First-principles data

r2SCAN gives monoclinic Ga1 La1 S5 Sr2 (#14) a theoretical energy band gap of 2.8 eV.
r²SCAN+rVV10 predicts that tetragonal magnesium cyanamide (#122) has a rigidity modulus of 15 GPa and a Young's modulus E of 42 GPa.
r²SCAN+rVV10 gives monoclinic Cu3 La1 Sb2 (#12) (no spin) a formation energy from the elements of -0.5 eV/atom.
HSE06 gives α-niobium dioxide a theoretical energy band gap of 1.5 eV. In the lab, NbO2 (I41/a) shows a band gap of 0.88 eV.
r2SCAN predicts that tetragonal Ca2 Cr1 Mn2 O2 P2 (#139) has a rigidity modulus of 65 GPa and a Young's modulus E of 151 GPa.
UppASD on a fit to orders in HSE06 predicts that CaCuO2 (P4/mmm) (couplings: orders-hse06, transition: Néel, kelvin: 300) has a frequency of the highest-energy spin-wave excitations at 300 K of 92.3 THz, a spectral width of the highest-frequency magnon peak at 300 K of 5.0 THz and a Néel temperature T<sub>N</sub> adopted in atomistic spin dynamics (ASD) of 931 K.
r2SCAN predicts that the (1 0 0) surface of monoclinic Co1 Nb1 Te2 (#14) has a work function φ of 4.5 eV.
r2SCAN predicts that the (210) surface of Co3Zn (Fm-3m) has a surface energy σ of 2.3 J/m².
HSE06 predicts that tetragonal CuRh<sub>2</sub>O<sub>4</sub> has a max. atomic moment of 0.72 μB, a μ<sub>0M</sub> of 0.00 T and an energy advantage of parallel spin alignment over the best alternative arrangement of -4 meV per magnetic atom. In the lab, CuRh2O4 (I41/amd) shows an ordered moment of 0.56 μB (tetragonally distorted spinel, powder, for Cu, 4 K, neutron scattering).
r²SCAN+rVV10 gives SnGeN2 (I-42d) a mass per unit volume of 6.39 g/cm^3, a formation energy ΔE<sub>cp</sub> relative to the most competing phases of 404 meV/atom and an atomization energy per atom of 4.02 eV/atom.
HSE06 predicts that monoclinic Cu2 In2 Mg1 S5 (#8) has a theoretical energy band gap of 1.3 eV.
r2SCAN predicts that triclinic Ca1 O8 Pb1 Sb2 (#2) has a mass per unit volume of 6.67 g/cm^3, a formation energy ΔE<sub>cp</sub> relative to the most competing phases of 49 meV/atom and an atomization energy per atom of 4.47 eV/atom.
r2SCAN gives the (3 3 2) surface of orthorhombic Cr3 Fe1 O8 (#65) a work function φ of 6.6 eV.
r²SCAN+rVV10 predicts that TlFeTe2 (I-4m2) has a max. atomic moment of 3.35 μB, a μ<sub>0M</sub> of 0.00 T and an energy advantage of parallel spin alignment over the best alternative arrangement of -376 meV per magnetic atom.
r²SCAN+rVV10 gives rhombohedral Hg1 P1 Rb2 (#166) a theoretical energy band gap of 0.0 eV.
r²SCAN+U gives rhombohedral Mg3 Mo1 O6 (#146) (no spin) a formation energy from the elements of -2.6 eV/atom.
r²SCANh predicts that cubic calcium chloride (#225) has a total magnetic moment per atom of 0.0 μB/atom.
r2SCAN gives the (001) surface of BaMn2P2 (I4/mmm) a surface energy σ of 0.7 J/m².
r²SCAN+U gives trigonal Ag2 Hf1 O5 V1 (#147) an atomic volume of 16 Å3/atom.
HSE06 predicts that Li3MgNi3RuO8 (P2) has a total magnetic moment per atom of 0.0 μB/atom.
r2SCAN predicts that tetragonal Ga1 N5 Si1 Ti2 (#129) has a theoretical energy band gap of 0.1 eV.
r2SCAN predicts that hexagonal B2 Ni1 (#191) has an atomic volume of 8 Å3/atom.
r2SCAN predicts that HfZn (Pm-3m) has a formation energy from the elements of -0.2 eV/atom.
r2SCAN predicts that rhombohedral Mg2 Nb1 O6 Sc1 (#146) has an incompressibility of 168 GPa.